Q: What does rSCAN give for La$_2$Pd$_4$InAl (P-3m1)?
A: The density of states within about 0.4 eV of the Fermi level is 0.522 states/eV per atom.

Q: What does hybrid DFT (HSE06) give for a (1 1 0)-oriented CaIr$_2$Sn$_2$ surface (P4/nmm) (8.7 Å film)?
A: The density of states within about 0.2 eV of the Fermi level is 0.369 states/eV per atom.

Q: What does HISS give for a (010) film of Fe2Zr3Si4 (about 8 Å thick (on the ordered crystal's own axes)) (remark: doubtful)?
A: The work function is 4.29 eV.

Task: estimate the DFT (r2SCAN) result for a two-dimensional crystal of V$_2$CS$_2$ (P-3m1) (1 layer).
Answer: density of states within about 0.2 eV of the Fermi level 0.327 states/eV per atom

Q: What does DFT-PBEsol give for K$_3$NbO$_2$SeS (Cm)?
A: The mean electronic relative permittivity is 3.157 and the long-wavelength refractive index (mean over directions) is 1.777.

Task: estimate the PET-MAD-S 1.6+D3(BJ) (machine-learned potential) result for phosphorus-site nitrogen (N$_\text{P}$) (next to 4 In) in In$_7$AlP$_2$As$_6$ (Pmm2) (1 in 4).
Answer: substitution energy 1.12 eV

Task: estimate the r²SCAN+rVV10 result for neutral antisite carbon on the nitrogen sublattice (C$_\text{N}$) (site 3 of 3) in Hf$_6$CN$_5$ (P2/m) (24-atom cell, from the pure elements) (remark: doubtful: it includes the strain energy of another functional's geometry).
Answer: formation energy 1.38 eV

Q: What does r²SCAN-L give for a neutral gallium vacancy defect (v$_\text{Ga}$) (next to 2 As, 1 P and 1 Sb) in Ga$_4$PAs$_2$Sb (Amm2) (32-atom cell, from the pure elements) (remark: doubtful: it includes the strain energy of another functional's geometry)?
A: The formation energy is 2.49 eV.

Q: What does hybrid DFT (HSE06) give for a (0 1 0)-oriented Cs$_2$TlAs surface (P2$_1$/m) (5.0 Å film)?
A: The theoretical smallest direct gap is 0.906 eV.

Q: What does BEEF-vdW give for Sc2In2GaN5 (Immm) (remark: doubtful)?
A: The hole mass (harmonic mean over directions) is 0.499 m_e.

Task: estimate the DFT-PBEsol result for a (0 1 0)-oriented Sc$_2$VC$_2$ surface (C2/c) (19.3 Å film).
Answer: surface energy 2.22 J/m²

Q: What does r²SCAN+rVV10 give for a two-dimensional crystal of Hf$_2$ZrV$_2$Se$_{10}$ (C2/m) (2 layers) (remark: doubtful)?
A: The spin polarisation near the Fermi level is 60.03 %.

Q: What does HISS give for a (1 0 0)-oriented Mn$_3$Ga$_2$Al surface (Cmmm) (7.6 Å film) (remark: doubtful: it includes the strain energy of another functional's geometry)?
A: The surface energy is 0.69 J/m².

Task: estimate the DFT (r2SCAN) result for a neutral antimony vacancy defect (v$_\text{Sb}$) in Zr$_6$BiSb (Pm-3) (32-atom cell).
Answer: density of states within about 0.4 eV of the Fermi level 1.234 states/eV per atom

Task: estimate the DFT (r2SCAN) result for a neutral copper vacancy defect (v$_\text{Cu}$) (next to 2 Cu and 10 Pt) in Pt$_2$Cu (P-1) (36-atom cell).
Answer: mean outward shift of the defect site's first shell of neighbours -0.021 Å and largest shift of a host atom 0.031 Å

Q: What does hybrid DFT (HSE06) give for Mg2CdZnTe4 (R3m)?
A: The formation energy is -0.81 eV per atom.

Q: What does DFT (r2SCAN) give for CuAl$_2$O$_4$ spinel?
A: The theoretical band gap is 0.00 eV.

Task: estimate the DFT-PBEsol result for DyIr2Si2 (I4/mmm, No. 139).
Answer: lattice constant a 4.041 Å, lattice constant c 9.895 Å, density 12.40 g/cm³, mean distance to the nearest neighbour 2.530 Å and shortest distance between two atoms 2.387 Å
Experimentally, it has a = 4.029, c = 9.856 Å.

Q: What does DD-RSH-CAM give for In$_3$GaP$_2$As$_2$ (P-4m2)?
A: The theoretical widest gap near the Fermi level is 0.929 eV and the theoretical gap between filled and empty levels is 0.929 eV.

Task: estimate the hybrid DFT (HSE06) result for a (0 0 1)-oriented LaSbO$_4$ surface (I4$_1$/a) (8.7 Å film).
Answer: ionization potential 8.27 eV

Q: What does BLYP give for Zr4InC2Se (P-6m2)?
A: The density of states within about 0.4 eV of the Fermi level is 0.274 states/eV per atom.

Q: What does hybrid DFT (HSE06) give for Hf$_5$Ti$_3$C$_8$ (P1)?
A: The density of states within about 0.4 eV of the Fermi level is 0.105 states/eV per atom.

Q: What does SevenNet-0 (machine-learned potential) give for CaO8SrY4 (Amm2, orthorhombic)?
A: The formation energy is -3.33 eV per atom.

Q: What does DFT (r2SCAN) give for a neutral oxygen vacancy defect (v$_\text{O}$) (site 7 of 8) in HfTa$_2$TiO$_8$ (Cm) (36-atom cell, from the pure elements)?
A: The formation energy is 6.26 eV.

Q: What does hybrid DFT (HSE06) give for the (10-10) surface of GdPdSb (P63mc) (3.9 Å film)?
A: The density of states within about 0.2 eV of the Fermi level is 0.270 states/eV per atom, the spin polarisation near the Fermi level is 41.44 % and the largest spin moment on one atom is 7.173 μB.

Task: estimate the HSE12s result for RhCo4 (P-6m2).
Answer: density of states within about 0.4 eV of the Fermi level 0.390 states/eV per atom, spin polarisation near the Fermi level -29.50 % and largest spin moment on one atom 2.452 μB

Task: estimate the hybrid DFT (HSE06) result for molybdenum-site titanium (Ti$_\text{Mo}$) in Ta$_4$Mo$_2$RuCo (R-3m) (1 in 8).
Answer: density of states within about 0.4 eV of the Fermi level 0.312 states/eV per atom, spin polarisation near the Fermi level 12.47 %, net spin moment of the cell 8.602 μB and largest spin moment on one atom 1.894 μB

Q: What does DFT (LDA) give for MgSiO3 (Cm) (remark: doubtful: it includes the strain energy of another functional's geometry)?
A: The formation energy is -2.87 eV per atom.
As measured, MgSiO3 (α1) has a formation enthalpy of -1548.9 kJ/mol (298 K).

Task: estimate the DFT-PBEsol result for a (0 1 0)-oriented LiO$_3$ surface (Imm2) (5.0 Å film).
Answer: surface energy 0.41 J/m²

Q: What does DFT (r2SCAN) give for aluminum-site lead (Pb$_\text{Al}$) (4-fold site) in CaAgAl$_6$ (P4/mmm) (1 in 24)?
A: The density of states within about 0.4 eV of the Fermi level is 0.245 states/eV per atom.

Q: What does PBEsol+DMFT give for the (001) surface of NbIr (P21/m) (9.8 Å film)?
A: The largest lasting moment of a d shell in the paramagnet is 0.134 μB, the largest instantaneous moment of a d shell is 1.734 μB and the mass enhancement of the quasiparticles is 1.080.

Q: What does DFT-PBEsol give for P substituting for Se in a sheet of PtTa2S4Se2 (1 in 10)?
A: The substitution energy is 1.04 eV.